Computed values

HSE run on Y2FeZnC (space group #123), +1.2% uniaxial strain along [110] finished: atomic volume = 17.8 Å³ per atom
MACE-MPA-0 (machine-learned potential) run on CuAg2In (space group I4/mmm) finished: ΔHf = 0.02 eV/atom
PBEsol+DMFT run on antiperovskite Ni3MgC finished: largest local d moment surviving at long times in the paramagnet = 0.105 μ_B, instantaneous d-shell moment (maximum over sites) = 0.999 μ_B, quasiparticle mass enhancement = 1.340
HSE run on ordered Al1.5Ga0.5S2Se (space group #8) finished: average of the 4 shortest interatomic distances from the Ga site = 2.336 angstrom
r²SCAN run on BaGeTeO6 (space group #188) finished: lowest optical phonon frequency at Γ (imaginary shown as negative) = 55.52 cm^-1, mean electronic dielectric constant ε∞ = 3.256, isotropically averaged refractive index n(λ → ∞) = 1.804, extraordinary minus ordinary refractive index = -0.109
PBE0 run on rock-salt CdS (space group Fm-3m), +1% uniaxial strain along [111], other dimensions held finished: calculated E_gap = 1.48 eV [lab value: unstrained CdS (phase not stated): band gap 2.4 eV (bulk crystal)]
HLE17 run on C16 Zr2Ni (space group #140) finished: calculated E_gap = 0.00 eV [lab value: band gap 0 eV (a metal, no gap)]
GGA-PBEsol run on Mg3N2 (space group #194) finished: atomic volume = 12.6 Å³ per atom
GGA-PBEsol run on ordered In0.2Ga0.4Al0.4P (space group #8) finished: lowest optical phonon frequency at Γ (imaginary shown as negative) = 67.44 cm^-1, mean electronic dielectric constant ε∞ = 9.763, isotropically averaged refractive index n(λ → ∞) = 3.125
GGA-PBEsol run on TaMnRh2 (space group #123) finished: longitudinal wave velocity of the polycrystalline aggregate = 5.500 km s⁻¹, aggregate shear-wave velocity VS = 3.026 km s⁻¹, Debye temperature from elastic constants = 417.7 K
PET-OMAD-S (machine-learned potential) run on MgP2 (space group Pna21) finished: polycrystalline shear modulus in the Voigt-Reuss-Hill approximation = 22.57 GPa, E_Hill = 59.41 GPa, ν (Hill average) = 0.317, longitudinal wave velocity of the polycrystalline aggregate = 6.359 km s⁻¹, aggregate shear-wave velocity VS = 3.295 km s⁻¹, Debye temperature from elastic constants = 386.3 K
GGA-PBEsol run on SiO2 (space group #9) finished: εs = 4.0 [lab value: SiO2 (phase not stated): static permittivity 3.9]
PBEsol+DMFT run on Ru3ZnAl4 (space group #47) finished: largest local d moment surviving at long times in the paramagnet = 0.026 μ_B, instantaneous d-shell moment (maximum over sites) = 1.369 μ_B, quasiparticle mass enhancement = 1.095
r2SCAN+D3(BJ) run on CaSn2Sb (space group #123), -3% biaxial strain in the (001) plane finished: atomic volume = 26.0 Å³ per atom
MS2 run on ordered Cs0.5K0.5Br0.5I0.5 (space group #160), +2% uniaxial strain along [0001] finished: calculated E_gap = 4.42 eV
PET-OMat-S (machine-learned potential) run on Y2PtAu (space group #123) finished: ΔHf = -1.04 eV/atom
r2SCAN+rVV10 run on CdV2O4 (space group #227) (remark: not the ground state) finished: largest local spin magnetic moment μ_spin = 1.657 μ_B [lab value: CdV2O4 (I41/amd): ordered moment 1.19 μB (powder, for V)]
HSE run on Si2CSn (space group #42), +3.6% biaxial strain in the (001) plane, other dimensions held finished: calculated E_gap = 0.29 eV
PET-OMat-S (machine-learned potential) run on ordered Hg0.25Zn0.75Se (space group #160) finished: ΔHf = -0.56 eV/atom
vdW-DF-C09 run on HfTi2S6 (space group P-31m) finished: atomic volume = 19.4 Å³ per atom
r²SCAN run on zinc-blende BP finished: calculated E_gap = 1.44 eV [lab value: band gap 2.0 eV (zinc blende)]
DD-r2SCANH run on Sr3OS2 (space group #164) finished: calculated lowest direct bandgap = 4.677 eV
r2SCAN+rVV10 run on Sn2TiSe6 (space group #148) (remark: doubtful: it includes the strain energy of another functional's geometry) finished: ΔHf = -0.67 eV/atom
r²SCAN run on Sr2GeO4 (space group #139), +1.5% biaxial strain in the (001) plane finished: atomic volume = 13.3 Å³ per atom